Simulation summary

Q: What does DFT (PBE) give for CoNiSb2 (space group P4mm)?
A: The density of states within about 0.2 eV of the Fermi level is 0.830 states/eV per atom and the mean Fermi velocity is 3.072 10⁵ m/s.

Task: estimate the DFT (r2SCAN) result for orthorhombic SnSi$_{3}$O$_{8}$ (space group Cmmm, orthorhombic) (remark: doubtful: it includes the strain energy of another functional's geometry).
Answer: formation energy -2.6 eV per atom

Q: What does DFT (PBEsol) give for monoclinic magnesium palladium telluride (MgPdTe$_{4}$) (space group P2$_{1}$/c, monoclinic) (+0.5% biaxial strain parallel to (010))?
A: The volume is 26 Å³ per atom.

Task: estimate the rVV10 result for hexagonal palladium monogermanide (space group P6$_{3}$/mmc, hexagonal) (remark: doubtful).
Answer: mean Fermi velocity 6.546 10⁵ m/s

Q: What does DFT (PBEsol) give for rhombohedral zirconium aluminum carbide (Zr$_{5}$Al$_{2}$C$_{3}$) (space group R$\bar{3}$m, rhombohedral) (-3% biaxial strain parallel to (0001))?
A: The density of states within about 0.2 eV of the Fermi level is 0.341 states/eV per atom, the energy relative to the unstrained cell is 32.82 meV/atom and the mean in-plane stress, positive in tension is -11.02 GPa.

Task: estimate the DFT-LDA result for monoclinic lithium silver copper sulfide (LiAgCuS$_{2}$) (space group C2/m, monoclinic).
Answer: density of states within about 0.2 eV of the Fermi level 0.260 states/eV per atom

Task: estimate the optB88-vdW result for Sn4SSe3 (space group Pm).
Answer: calculated band gap 0.7 eV
Experiment gives Sn4SSe3 (alloy, Pnma) a band gap of 0.94 eV (300 K).

Q: What does DFT (PBEsol) give for a sheet of Sb$_{2}$SeTe$_{2}$ (remark: doubtful)?
A: The ionization energy is 5.0 eV.

Task: estimate the MACE-MPA-0 (machine-learned potential) result for trigonal Zn$_{6}$Te$_{5}$S (space group P31m, trigonal).
Answer: shear modulus (Hill average) 21.39 GPa, Young's modulus (Hill average) 55.76 GPa, elastic constant C11 77.27 GPa, elastic constant C12 37.03 GPa, elastic constant C13 25.85 GPa and elastic constant C33 94.00 GPa

Task: estimate the DFT (PBEsol) result for monoclinic tantalum vanadium oxide (TaVO$_{5}$) (space group P2/m, monoclinic) (at a pressure of 15 GPa).
Answer: electron effective mass 0.87 electron masses

Q: What does DFT (PBE) give for a sheet of HgGeSe$_{2}$ (remark: doubtful)?
A: The ionization energy is 5.4 eV.

Q: What does MS2 give for cubic silver cadmium antimonide (AgCdSb) (space group F$\bar{4}$3m, cubic)?
A: The calculated band gap is 0.0 eV.

Task: estimate the DFT (PBEsol) result for monoclinic CoAu$_{2}$AgSn$_{4}$ intermetallic (space group P2/m, monoclinic) (+1% [010] uniaxial strain, lateral dimensions fixed).
Answer: mean distance to the nearest neighbour 2.657 Å, shortest distance from Ag to its first shell of neighbours 2.706 Å and longest distance from Ag to its first shell of neighbours 2.835 Å

Task: estimate the MACE-MPA-0 (machine-learned potential) result for GaZrCo$_{2}$ Heusler alloy.
Answer: volume 14 Å³ per atom

Task: estimate the DFT (PBE) result for Mg3Zn3TeS2Se3 (space group P31m).
Answer: elastic Debye temperature 258.9 K

Task: estimate the DFT-LDA result for rhombohedral ruthenium iron carbide (RuFe$_{3}$C$_{4}$) (space group R3, rhombohedral) (ε$_{biax}$ = -2.25% in the (11$\bar{2}$0) plane, all other strains zero) (remark: doubtful: the gap is so narrow that the bands may be inverted).
Answer: electron effective mass 1.39 electron masses

Task: estimate the HSE06@PBE result for trigonal Zn$_{3}$Cd$_{3}$S$_{4}$Se$_{2}$ (space group P3m1, trigonal) (-1% biaxial strain parallel to (0001)).
Answer: calculated band gap 1.5 eV

Q: What does DFT (PBEsol) give for cubic strontium manganese bismuth oxide (Sr$_{2}$MnBiO$_{6}$) (space group Fm$\bar{3}$m, cubic)?
A: The magnetic moment is 0.3 μB per atom.

Q: What does HSE06@PBE give for tetragonal potassium tantalum niobium oxide (K$_{3}$TaNb$_{2}$O$_{9}$) (space group P4mm, tetragonal) (+3% uniaxial strain parallel to [110])?
A: The calculated band gap is 3.4 eV.

Task: estimate the rev-vdW-DF2 result for monoclinic Mn$_{2}$P$_{2}$S$_{3}$Se$_{3}$ (space group Cm, monoclinic).
Answer: shortest distance from P to its first shell of neighbours 2.048 Å and longest distance from P to its first shell of neighbours 2.224 Å

Q: What does DFT (PBEsol) give for ThMn2 (space group P63/mmc) (no spin)?
A: The lattice constant a is 5.213 Å, the lattice constant c is 8.056 Å, the density is 11.98 g/cm³ and the mean distance to the nearest neighbour is 2.641 Å.

Task: estimate the DFT (PBEsol) result for TiSn2O6 (space group C2).
Answer: volume 13 Å³ per atom

Task: estimate the MACE-MPA-0+D3(BJ) (machine-learned potential) result for monoclinic GaInNAs (space group Cm, monoclinic).
Answer: volume 20 Å³ per atom

Task: estimate the DFT-LDA result for Au7Zn (space group P2/m) (+1.5% uniaxial strain along [010]).
Answer: density of states within about 0.2 eV of the Fermi level 0.283 states/eV per atom